DFT results

crystal  symmetry  system  theory  result  experiment
CH3SiNO  Pnma  at 6 GPa  r2SCAN+D3(BJ)  a 7.371 angstrom; cell parameter along the b axis 5.554 angstrom; unit cell dimension c 6.394 angstrom; density ρ 1.855 g/cm3; average nearest-neighbour interatomic distance 1.340 angstrom; min. N–1NN distance 1.188 angstrom  CH3SiNO (Pnma): a = 7.96, b = 6.52, c = 7.1 Å (single crystal, 138 K, single-crystal X-ray diffraction, on the paper's own axes)
Al$_{3}$Ta$_{2}$  Cmcm, no. 63  at 5 GPa  DFT (r2SCAN)  a 2.793 angstrom; cell parameter along the b axis 25.61 angstrom; unit cell dimension c 4.407 angstrom; density ρ 9.329 g/cm3; average nearest-neighbour interatomic distance 2.621 angstrom; min. Ta–1NN distance 2.707 angstrom  -